## Cd3ZnS3Se in R3m, +1.6% equibiaxial strain in (10-10)
PET-OMat-S+D3(BJ) (machine-learned potential) results
average volume per atom: 24.8 A^3/atom

## ZnSnO3 in Cm
DFT-PBE results
average volume per atom: 13.2 A^3/atom

## rock-salt LaN in Fm-3m, -2.4% uniaxial strain along [001]
DFT-PBEsol results
average volume per atom: 17.9 A^3/atom
experiment: unstrained LaN (Fm-3m): volume 18.30 Å³/atom (diffraction)

## Mn6IrPd in P-6m2, +0.8% uniaxial strain along [0001]
PET-OMAD-S (machine-learned potential) results
average volume per atom: 11.4 A^3/atom

## B27 TiSi
DFT-PBE results
average volume per atom: 14.9 A^3/atom

## VTaGe2Si2 in C2
SevenNet-0 (machine-learned potential) results
average volume per atom: 14.9 A^3/atom

## cubic SrF2 in Fm-3m, +1.5% equibiaxial strain in (001)
PBE+D3(BJ) results
average volume per atom: 16.8 A^3/atom
experiment: unstrained SrF2 (Fm-3m): volume 15.54 Å³/atom (diffraction)

## SrAl3Ga in Cmmm
PET-OMat-S (machine-learned potential) results
average volume per atom: 21.9 A^3/atom

## Ge3N4 in I-43d
DFT-PBEsol results
average volume per atom: 11.3 A^3/atom

## GeSi5N8 in Pm
GFN1-xTB (tight binding) results
average volume per atom: 11.6 A^3/atom

## Fe2CoPd in P-6m2
SevenNet-0 (machine-learned potential) results
average volume per atom: 13.3 A^3/atom

## Pb2ZrSnO6 in Pmm2
PET-OMAD-S (machine-learned potential) results
average volume per atom: 14.1 A^3/atom

## Pt2Pd3Ge2Si3 in P3m1, at 5 GPa
DFT-PBEsol results
average volume per atom: 16.0 A^3/atom

## BaSrHf2O6 in P4/mmm, at 7.5 GPa
DFT-PBEsol results
average volume per atom: 13.5 A^3/atom

## TiSn3S8 in R-3m
MACE-MPA-0 (machine-learned potential) results
average volume per atom: 22.9 A^3/atom

## ZnP4 in P41212, +1.2% uniaxial strain parallel to [100]
MACE-MPA-0 (machine-learned potential) results
average volume per atom: 18.4 A^3/atom

## Cu8O3S in P-42m, -1% uniaxial strain parallel to [110]
DFT-PBEsol results
average volume per atom: 14.0 A^3/atom

## NaBaCeAsO6 in F-43m, -3% equibiaxial strain in (001)
PET-OMat-S (machine-learned potential) results
average volume per atom: 13.4 A^3/atom

## InGa3N3Sb in P3m1, -0.8% equibiaxial strain in (0001)
rVV10 results
average volume per atom: 16.4 A^3/atom

## TiMoTe4 in P-6m2, +2% uniaxial strain parallel to [1-100]
rev-vdW-DF2 results
average volume per atom: 26.3 A^3/atom

## GeSi5 in P3m1
DFT-PBEsol results
average volume per atom: 20.5 A^3/atom

## Zr3MoC4 in C2/m
DFT-PBE results
average volume per atom: 12.3 A^3/atom

## LaAgPbSb in P4/nmm, +1.5% biaxial strain in the (110) plane
DFT (LDA) results
average volume per atom: 26.1 A^3/atom

## LiScF4 in R-3m, at 3 GPa
DFT-PBE results
average volume per atom: 11.0 A^3/atom

## Hg4S3Te in I-42m, +1.2% equibiaxial strain in (001)
DFT-PBE results
average volume per atom: 29.9 A^3/atom

## VCo2AlO6 in R3
DFT-PBE results
remark: doubtful
average volume per atom: 9.3 A^3/atom

## Pt7PdGeSi7 in Pm, +2% equibiaxial strain in (001)
PET-MAD-S 1.6 (machine-learned potential) results
average volume per atom: 15.6 A^3/atom

## NiCu5 in P4/mmm, -0.5% uniaxial strain parallel to [100]
MEAM (force field) results
average volume per atom: 11.6 A^3/atom

## ZrSnTe4 in P2/m
PBE+D3(BJ) results
average volume per atom: 30.5 A^3/atom

## Hf2ZrS6 in P-3m1
r2SCAN+D3(BJ) results
average volume per atom: 22.3 A^3/atom

## Mn2PAs in Pmn21
DFT-PBEsol results
average volume per atom: 12.6 A^3/atom

## trigonal K2GeF6
DFT-PBEsol results
average volume per atom: 14.2 A^3/atom
experiment: volume 14.13 Å³/atom (diffraction)